DFT results

crystal, space group, functional, energy of formation [eV per atom], experiment
LiCa3OsO6, R-3c, PBE0, -2.36, -
boron subphosphide, R3̄m, DFT-PBE, -0.30, "formation enthalpy = -129.7 kJ/mol (298 K, from white phosphorus; uncertainty up to 25 kcal/mol; assumed Debye temperature used, vapour equilibrium)"
Zr₅Pb₃, P6₃/mcm, optB86b-vdW, -0.29, "formation enthalpy = -404.8 kJ/mol, or -0.5244 eV/atom (high-temperature direct synthesis calorimetry)"
CaCl2-type calcium dibromide, Pnnm, "PET-OMATPES (a learned potential that was trained on r2SCAN), at its own relaxed structure and not DFT's", -2.31, formation enthalpy = -682.8 kJ/mol
orthorhombic PtSi, Pnma, BEEF-vdW, -0.59, formation enthalpy = -0.62 eV/atom (298.15 K)
holmium ferrite, Pnma, PBE+D3, -2.50, formation enthalpy = -1389 kJ/mol (compiled experimental thermochemistry)
tetragonal strontium tungsten oxide, -, DFT (LDA), -2.96, formation enthalpy = -398.3 kcal/mol (298 K)
alunite (KAl₃(SO₄)₂(OH)₆), -, optB86b-vdW, -1.95, formation enthalpy = -5169.7 kJ/mol (298.15 K)